With r2SCAN, we obtain for lithium rhodium phosphide (Li2Rh2P) (space group P4/mbm) an atomic volume of 14.6 Å^3/atom. With r2SCAN, we obtain for NaPr3Ge4O13 (space group P-1) an atomic volume of 13.5 Å^3/atom. With r2SCAN, we obtain for ZrFe4Al (space group F-43m) an atomic volume of 13.6 Å^3/atom. With r2SCAN+rVV10, we obtain for platinum vanadium telluride (PtV2Te6) (space group C2/m) an atomic volume of 25.6 Å^3/atom. Calculations on Sc4Cu2ZnGa (space group R-3m) with r2SCAN yield an atomic volume of 17.8 Å^3/atom. With r2SCAN+rVV10, we obtain for ordered Ba0.5Sr2.5Bi2 (space group C2/m) an atomic volume of 41.3 Å^3/atom. Calculations on Sr2InRh3O8 (space group R3m) with r2SCAN yield an atomic volume of 14.2 Å^3/atom. Calculations on C10H13Cl2NO4 (space group P-1) with r2SCAN+rVV10 yield an atomic volume of 9.7 Å^3/atom. Calculations on Ba2IrPt3Sb4 (space group P-4m2) with r2SCAN yield an atomic volume of 24.1 Å^3/atom. Calculations on magnesium zinc molybdenum nitride (Mg2ZnMoN4) (space group I-42m) with r2SCAN yield an atomic volume of 12.6 Å^3/atom. Calculations on aluminum chloride (AlCl5) (space group Cm) with r2SCAN+rVV10 yield an atomic volume of 27.2 Å^3/atom. Calculations on lanthanum manganese nitride (La3Mn2N6) (space group I4/mmm) with r2SCAN yield an atomic volume of 13.7 Å^3/atom. Measurements on LiMoO2(PO4) (Pbcn) find a volume of 13.12 Å³/atom (293 K, diffraction). With r2SCAN, we obtain for LiMoO2(PO4) (space group Pbcn) an atomic volume of 13.3 Å^3/atom. Calculations on MgTiPt14 (space group P4/mmm) with r2SCAN yield an atomic volume of 15.2 Å^3/atom. With r2SCAN+rVV10, we obtain for C13H16O4 (space group P21) an atomic volume of 8.6 Å^3/atom. With r2SCAN, we obtain for Pu2AsO2 (space group P-3m1) an atomic volume of 18.1 Å^3/atom. With r2SCAN, we obtain for LuCu5 intermetallic (space group F-43m) an atomic volume of 13.7 Å^3/atom. Calculations on Rb3KNa2Bi2 intermetallic (space group P3m1) with r2SCAN+rVV10 yield an atomic volume of 41.6 Å^3/atom. Calculations on LiCo(PO4)F (space group P-1) with r2SCAN+U yield an atomic volume of 10.7 Å^3/atom. Calculations on K2CoWO2(PO4)2 (space group P41212) with r2SCAN+U yield an atomic volume of 14.3 Å^3/atom. With r2SCAN, we obtain for Ta2NiRuSn2 (space group I-42d) an atomic volume of 18.6 Å^3/atom. With r2SCAN, we obtain for lanthanum palladium aluminum silicide (LaPdAlSi2) (space group I-4m2) an atomic volume of 18.4 Å^3/atom. Calculations on MnFeAl2 intermetallic (space group Pmmm) with r2SCAN yield an atomic volume of 13.2 Å^3/atom. Calculations on rubidium thallium protactinium oxide (Rb3Tl2PaO6) (space group P-3m1) with r2SCAN yield an atomic volume of 21.3 Å^3/atom. As measured, GdAuPb (F-43m) has a volume of 25.91 Å³/atom (diffraction). Calculations on GdAuPb intermetallic (space group F-43m) with r2SCAN yield an atomic volume of 26.7 Å^3/atom. Calculations on C17H17N3O2 (space group P-1) with r2SCAN+rVV10 yield an atomic volume of 8.9 Å^3/atom. Experimentally, ReH7C2O5 (P-1) has a volume of 9.44 Å³/atom (193 K, diffraction). Calculations on ReH7C2O5 (space group P-1) with r2SCAN+rVV10 yield an atomic volume of 8.9 Å^3/atom. With r2SCAN+rVV10, we obtain for potassium zirconium telluride (KZr2Te4) (space group C2/m) an atomic volume of 34.7 Å^3/atom. With r2SCAN, we obtain for SrLaCuAlO5 (space group Pbcm) an atomic volume of 13.2 Å^3/atom. With r2SCAN, we obtain for Ta14Al intermetallic (space group P42/mnm) an atomic volume of 18.2 Å^3/atom. With r2SCAN+U, we obtain for cadmium cobalt iron fluoride (CdCoFeF6) (space group P42nm) an atomic volume of 13.0 Å^3/atom. With r2SCAN+U, we obtain for GdMnTeO6 (space group C2/c) an atomic volume of 12.8 Å^3/atom.